Zr₃PtAl₃Ge₂ (space group P6̄2m) / DFT-PBEsol / formation energy: -0.80 eV per atom
Rb₂TlAsO₄ (space group Imm2) / DFT-r2SCAN (remark: without LO-TO splitting) / highest phonon wavenumber at q = 0 (without LO–TO splitting): 806 cm^-1
Ti₃Pt (space group Pm3̄n), at p = 1.5 GPa / r2SCAN+SOC / volume per atom: 15.7 Å³/atom; vs measured: Ti3Pt (Pm-3n) at ambient pressure: volume = 15.91 Å³/atom (diffraction)
CrB-type YGe, -2.4% strain applied along the [100] axis / optB88-vdW (remark: doubtful) / strain energy per atom: 4.066 meV atom⁻¹
Bi2S2BrI (space group Pmm2) / HSE06+D3 / computed energy band gap: 2.02 eV
trigonal barium disilicide (space group P3̄m1), at p = 6 GPa / DFT-PBEsol / volume per atom: 22.4 Å³/atom; vs measured: BaSi2 (P-3m1) at ambient pressure: volume = 25.20 Å³/atom (diffraction)
TiZr3SeTe7 (space group Pm) / HSE06+D3(BJ) / formation energy: -1.04 eV per atom
CdPb₃S₃Se (space group Pmmm) / DFT-HSE06 / lowest q = 0 optical phonon frequency ν_opt (minus sign if imaginary): -45.58 cm^-1
FeCoGa₂ (space group C2/m) / DFT-r2SCAN (remark: doubtful) / unit cell dimension a: 5.766 Å / c-axis length: 2.917 Å / ρ: 8.701 g/cm³ / mean nearest-neighbour distance: 2.507 Å / average distance between Fe and its 8 nearest neighbours: 2.507 Å
CaCdSe₂ (space group R3̄m), at the lattice parameters of CaMgSe₂ / DFT-PBEsol / lowest q = 0 optical phonon frequency ν_opt (minus sign if imaginary): 101.6 cm^-1
SrNbNO₂ (space group I4cm), +0.5% strain applied along the [110] axis / SevenNet-l3i5+D3(BJ) (machine-learned potential) / volume per atom: 13.5 Å³/atom
Sn₃GeO₄ (space group R3) / rMS-RPBEl / volume per atom: 17.8 Å³/atom
WCuNi₂ (space group I4̄m2) / DFT-HSE06 / density of states N(E) averaged over approximately EF ± 0.2 eV: 0.590 states/eV per atom / Fermi-surface average of vF: 3.259 10⁵ m/s
Hg2Zn3SeTe4 (space group R3m), on the lattice of Cd2Zn3SeTe4 / DFT-r2SCAN (remark: doubtful: the gap is so narrow that the bands may be crossed or inverted) / computed energy band gap: 0.05 eV
CoC₂N₂S₂ (space group P1̄) / r2SCAN+rVV10 / net spin moment: 0.00 μ_B/atom
Sc6SbAs3Se2 (space group C2) / r2SCAN+SOC / formation energy: -1.64 eV per atom